DFT results

DFT-PBEsol predicts that GaInO$_3$ [R$\bar{3}$] has a volume of 11.1 Å³ per atom. As measured, GaInO3 (P63/mmc) has a volume of 11.42 Å³/atom (diffraction). DFT-PBEsol gives Al$_2$NiRu [P4/mmm] a density of states within about 0.2 eV of the Fermi level of 0.347 states/eV per atom and a mean Fermi velocity of 5.340 10⁵ m/s. HSE06@PBE predicts that the (010) surface of Ge2N2O [Cmc21] (11.7 Å film) has an ionization potential of 7.52 eV. DFT-PBEsol gives Sb substituting for Zn (SbZn) (site 1 of 4) in ordered Cd$_{0.2}$Zn$_{0.8}$S$_{0.2}$Se$_{0.8}$ [Cm] (1 in 12) a net spin moment of the cell of 1 μB and a largest spin moment on one atom of 0.242 μB.